First-principles data

Within DFT-PBEsol, ordered GaAlSb1.5P3.5 [Imm2, #44] is found to have an atomic volume of 23 Å3/atom.
Within SevenNet-l3i5 (machine-learned potential), Li2MnSnSe4 [I-4, #82] ((001) plane strained biaxially by -3%) is found to have an atomic volume of 26 Å3/atom.
Within DFT-HSE06, Pd3PtGeSi3 [P4mm, #99] is found to have an atomic volume of 15 Å3/atom.
PtPdSi [P4/nmm, #129] was studied in DFT-r2SCAN, where its atomic volume equals 15 Å3/atom.
NaSbTe2 [P4mm, #99] was studied in DFT-PBEsol, where its atomic volume equals 31 Å3/atom.
Sc6In3P2N [C2/m, #12] was studied in PET-OMat-S (machine-learned potential), where its atomic volume equals 21 Å3/atom.
Within DFT-PBEsol, MgZrRu4 [F-43m, #216] ((001) plane strained biaxially by +2%) is found to have an atomic volume of 16 Å3/atom.
Within rVV10, ScSb3Se4Te2 [Pm] is found to have an atomic volume of 29 Å3/atom.
BTaO4 [I41/amd, #141] was studied in DFT-r2SCAN, where its atomic volume equals 9 Å3/atom. As measured, it has a volume of 8.82 Å³/atom (diffraction).
Within DFT-r2SCAN, RbCaH2F [P4/mmm, #123] is found to have an atomic volume of 18 Å3/atom.
Within DFT-PBEsol, Sc2GaSi2 [P4/mbm] is found to have an atomic volume of 17 Å3/atom.
Within DFT (LDA), ordered In0.5Ga0.5Te [R3m, #160] is found to have an atomic volume of 32 Å3/atom.
NbW3 [Immm, #71] was studied in optB86b-vdW, where its atomic volume equals 16 Å3/atom.
Ti3Cu4 [I4/mmm, #139] ((001) plane strained biaxially by -1%) was studied in PET-OMat-S (machine-learned potential), where its atomic volume equals 14 Å3/atom. Experiment gives unstrained Ti3Cu4 (I4/mmm) a volume of 13.86 Å³/atom (diffraction).
NaHS [P21/m, #11] was studied in DFT-PBEsol, where its atomic volume equals 17 Å3/atom.
Within HSE12s, La2Rh3Ni [R-3m, #166] is found to have an atomic volume of 18 Å3/atom.
Within PET-OMat-S (machine-learned potential), In2CO [P-4m2, #115] is found to have an atomic volume of 17 Å3/atom.
CuAlCOCl4 [P-1] was studied in DFT (LDA), where its atomic volume equals 21 Å3/atom. As measured, it has a volume of 24.41 Å³/atom (298 K, diffraction).
AuCu4Sn3 [Pmm2, #25] was studied in PET-OMAD-S (machine-learned potential), where its atomic volume equals 18 Å3/atom.
BaCuGe3 [Fmm2, #42] was studied in DFT-HSE06, where its atomic volume equals 21 Å3/atom.
Within DFT (LDA), hexagonal diamond Si is found to have an atomic volume of 20 Å3/atom. In experiments on Si (Fd-3m), the volume is 20.02 Å³/atom (diffraction).
Y2Se3 [Fddd] was studied in DFT-r2SCAN, where its atomic volume equals 29 Å3/atom.
CuGaSeS [Cc, #9] was studied in DFT (LDA), where its atomic volume equals 20 Å3/atom.
Mg4AgAl [I422, #97] was studied in SCAN, where its atomic volume equals 20 Å3/atom.